According to r²SCANh, PdKRbBr4 (No. 47) (+1.12% shear strain between [001] and [100]) has a calculated E_g of 2.32 eV. According to HSE06, ZnRh2Hf (No. 139) (on the lattice of TaRh2Zn) (remark: without LO-TO splitting) has an ω_max(Γ) of 220 cm^-1. At the LDA level, Sn2HfSSe5 (No. 156) (remark: doubtful: the gap is so narrow that the bands may be inverted) shows an average electron effective mass of 0.40 m₀. At the r²SCAN level, PbSe2 (No. 140) (+1.5% biaxial strain in the (001) plane) (remark: without LO-TO splitting) shows an ω_max(Γ) of 266 cm^-1. According to MACE-MPA-0 (machine-learned potential), AuIrV6 (No. 200) has an arithmetic mean of the Voigt and Reuss shear moduli of 80.02 GPa, a Hill-averaged Young's modulus of 210.2 GPa, an elastic stiffness constant C11 of 312.8 GPa, an elastic stiffness constant C12 of 125.5 GPa, an elastic stiffness constant C44 of 72.02 GPa and a Poisson's ratio (Voigt–Reuss–Hill average) of 0.314. According to MACE-MPA-0 (machine-learned potential), Rh2CaO6 (No. 162) has a cell volume per atom of 13.2 Å3/atom. According to PBEsol, Si4Ge3Sn (Cm) (-3% biaxial strain in the (001) plane) has a DOS near E_F (about ±0.2 eV) of 0.076 states/eV per atom, a strain energy E_s of 17.15 meV/atom and a half-trace of the in-plane stress tensor (compression negative) of -4.013 GPa. At the LDA level, CaSnTe2 (P4/mmm) shows a lowest optical-branch frequency at the BZ center (negative for an imaginary mode) of 29.69 cm^-1. At the TASK level, AlAsO4 (No. 65) shows a hole effective mass (harmonic mean over directions) of 1.284 m₀. At the PBEsol level, La6As2Se3S (No. 5) shows a bulk modulus B of 77 GPa. According to r²SCAN, MgPb2Sn2Te5 (Imm2) has a lattice parameter a of 4.484 Å, a unit-cell edge length b of 6.402 Å, a lattice parameter c of 22.50 Å, a crystallographic density D_x of 6.756 g/cc and a mean nearest-neighbor separation of 3.116 Å. At the HSE06 level, CuRb3I2 (No. 71) (+1.5% biaxial strain in the (001) plane, other dimensions held) shows a calculated E_g of 2.65 eV. At the r²SCAN level, TaTiLaO6 (No. 163) (+0.5% biaxial strain in the (0001) plane) shows a strain energy E_s of 0.668 meV/atom and a half-trace of the in-plane stress tensor (compression negative) of 1.576 GPa. According to PBEsol, Ge3Si2C (I-4m2) (+0.5% biaxial strain in the (001) plane) has a DOS near E_F (about ±0.2 eV) of 0.054 states/eV per atom, a strain energy E_s of 0.468 meV/atom and a half-trace of the in-plane stress tensor (compression negative) of 0.878 GPa. At the HSE06 level, Al3RhMg3Si2 (No. 189) (remark: doubtful: it includes the strain energy of another functional's geometry) shows an E_f of -0.40 eV atom⁻¹. According to HSE06, NiAs-type MgSe (No. 194) (+0.75% biaxial strain in the (0001) plane) has a cell volume per atom of 20.6 Å3/atom. At the CAM-B3LYP+SOC level, AlGa3P2Sb2 (No. 160) (+1.2% uniaxial strain along [11-20]) shows a cell volume per atom of 24.7 Å3/atom. At the LDA level, BiAgOSe (No. 129) (-3% biaxial strain in the (110) plane) shows a strain energy E_s of 18.03 meV/atom and a half-trace of the in-plane stress tensor (compression negative) of -5.502 GPa. According to TM, VZrHf2N4 (No. 47) (on the lattice of Hf2ZrTiN4) has a DOS near E_F (about ±0.2 eV) of 0.385 states/eV per atom, a spin polarization P close to the Fermi level of 13.63 % and a maximum local spin moment of 1.610 μ_B. At the r²SCAN level, wolframite-type NbScO4 (No. 13) shows a shortest center-to-vertex distance in the O coordination polyhedron of 1.882 Å and a longest O bond length in the first coordination shell of 2.195 Å. At the PBEsol level, ZrSn2GeO8 (I-4) shows a calculated E_g of 2.14 eV. According to PBEsol+DMFT, NbZr (No. 129) has a maximum dynamically screened moment of a d shell in the paramagnetic state of 0.150 μ_B, a maximum instantaneous local moment of a d shell of 1.753 μ_B and a mass enhancement factor of 1.060. According to HSE06, rock-salt InN (-1.5% uniaxial strain along [110]) has a calculated E_g of 1.04 eV. In experiments on unstrained InN (P63mc), the band gap is 0.68 eV (300 K, direct). According to r²SCAN+D3(BJ), hexagonal Sb2Te (remark: without LO-TO splitting) has an ω_max(Γ) of 176 cm^-1. In experiments on Sb2Te (P-3m1), the highest zone-centre phonon is 162 cm⁻¹ (film, Raman at room temperature).